Simulation summary

Q: What does TM give for FrNbF6 (R-3) (remark: doubtful: it includes the strain energy of another functional's geometry)?
A: The energy of formation is -3.19 eV per atom.

Q: What does DFT-r2SCAN give for Ta4NbMo2 (Cmmm)?
A: The volume is 17.8 Å³ per atom.

Task: estimate the DFT-HSE06 result for a neutral native selenium interstitial in Nb3MoS7Se (R3m) (36 atoms per supercell).
Answer: density of states within about 0.4 eV of the Fermi level 0.457 states/eV per atom

Q: What does optB86b-vdW give for Hf2Se (0001) (P63/mmc) (film 12.2 angstroms in thickness) (remark: doubtful: it includes the strain energy of another functional's geometry)?
A: The surface energy is 2.69 J/m².

Task: estimate the DFT-PBEsol result for the (100) surface of NbRu5 (Cmmm) (3.8 Å film).
Answer: work function 4.50 eV

Q: What does DFT-r2SCAN give for Sn substituting for Si in Fe3Si (Fm-3m) (1 in 8) (remark: doubtful)?
A: The net spin moment of the cell is 53.66 μB.

Q: What does HISS give for a (11-20) film of PdSe2 (about 8 Å thick, with Pt for the outermost Pd)?
A: The theoretical band gap is 0.00 eV.

Task: estimate the MACE-MPA-0 (machine-learned potential) result for K2RbAuBr2 (Imm2).
Answer: elastic Debye temperature 131.7 K

Q: What does DFT-PBEsol give for CaRhSb2 (R3m)?
A: The lattice constant a is 4.252 Å and the lattice constant c is 18.39 Å.

Q: What does DFT (LDA) give for Ti2NbRuAl4 (Pmmm)?
A: The density of states within about 0.4 eV of the Fermi level is 0.656 states/eV per atom.

Task: estimate the DFT-HSE06 result for a cobalt substitutional on phosphorus in wurtzite-derived Zn2PN3 (sublattice concentration 1/6).
Answer: substitution energy 5.53 eV

Task: estimate the DFT-HSE06 result for a neutral Sn-on-Ti antisite in Ti2CuSn (P4/mmm) (32-atom cell).
Answer: density of states within about 0.4 eV of the Fermi level 0.604 states/eV per atom

Q: What does r2SCAN+D3(BJ) give for the (010) surface of Cs2K2OsO4 (C2/m) (12.8 Å film)?
A: The electron affinity is 1.85 eV.

Task: estimate the HISS result for SrAuZn3 (100) (I4mm) (film 4.3 angstroms in thickness).
Answer: theoretical band gap 0.00 eV

Task: estimate the DFT-r2SCAN result for a (101) film of Ag2Cu3 (about 8 Å thick, with Ti for the outermost Ag).
Answer: net moment 0.22 μB per atom

Q: What does DFT-r2SCAN give for Sc2Ir3Ga (P-3m1)?
A: The density of states within about 0.4 eV of the Fermi level is 0.147 states/eV per atom.

Q: What does HSE03 give for TaIr5 (010) (Cmmm) (film 5.8 angstroms in thickness) (remark: doubtful: it includes the strain energy of another functional's geometry)?
A: The surface energy is 2.90 J/m².

Task: estimate the DFT-PBEsol result for Ca2Pb4Se3S3 (Pmmm).
Answer: volume 26.2 Å³ per atom

Task: estimate the PET-OMat-S (machine-learned potential) result for a neutral Ga interstitial in Hf5Ga3 (P63/mcm) (32-atom cell, Ga-rich).
Answer: defect formation energy 0.13 eV

Task: estimate the SevenNet-0 (machine-learned potential) result for a copper substitutional on palladium in Mg5PdZn2 (Fmmm) (sublattice concentration 1/4).
Answer: substitution energy 1.58 eV

Q: What does r2SCAN+rVV10+SOC give for orthorhombic PdSi?
A: The volume is 14.6 Å³ per atom.
Experimentally, it has a volume of 14.51 Å³/atom (diffraction).

Q: What does PET-OMat-S (machine-learned potential) give for Co4Ni (I4/m)?
A: The energy of formation is 0.01 eV per atom.

Task: estimate the r2SCAN+rVV10 result for MnAu2Zn (110) (Fm-3m) (film 4.4 angstroms in thickness).
Answer: density of states within about 0.2 eV of the Fermi level 0.457 states/eV per atom and largest spin moment on one atom 4.451 μB

Q: What does DFT-r2SCAN give for HfTa5Mo4 (101) (P4/mmm) (film 6.3 angstroms in thickness)?
A: The work function is 3.82 eV.

Q: What does HSE12s give for the (11-20) surface of La2CoNiO6 (R-3) (10.9 Å film) (remark: doubtful: the run may have ended in a false, metastable or unconverged electronic or spin state)?
A: The largest spin moment on one atom is 1.838 μB.

Q: What does DFT-PBEsol give for Ba4Sr3Ca2 (C2/m)?
A: The density of states within about 0.2 eV of the Fermi level is 1.373 states/eV per atom, the shear modulus (Hill average) is 6.32 GPa, the Young's modulus (Hill average) is 16.02 GPa, the Poisson's ratio (Hill average) is 0.268, the longitudinal speed of sound in a polycrystal is 2.494 km/s and the transverse speed of sound in a polycrystal is 1.404 km/s.

Task: estimate the HISS result for NpCuPO (P4/nmm).
Answer: theoretical band gap 0.00 eV

Q: What does DFT-HSE06 give for a fluorine substitutional on nitrogen in cubic Cu3N (sublattice concentration 1/8)?
A: The substitution energy is -1.16 eV.

Q: What does DFT (LDA) give for Ti3Al (001) (Pmmn) (film 10.1 angstroms in thickness) (remark: doubtful: it includes the strain energy of another functional's geometry)?
A: The surface energy is 2.22 J/m².

Task: estimate the r2SCAN+D3(BJ) result for a 2D sheet of VTeSe4 (P-1) (1 monolayer).
Answer: energy of formation -0.23 eV per atom

Task: estimate the DFT-PBEsol result for a (110) film of MgAgBi (about 12 Å thick, with Hg for the outermost Ag).
Answer: mean distance to the nearest neighbour 2.858 Å, height between the outermost atoms 10.10 Å and distance from a replaced site to the nearest atom of the rest of the film 2.846 Å

Q: What does rVV10 give for a (0001)-oriented film of BaSn3 (around 8 angstroms thick, outermost tin swapped out for lead) (remark: doubtful)?
A: The density of states within about 0.2 eV of the Fermi level is 0.774 states/eV per atom.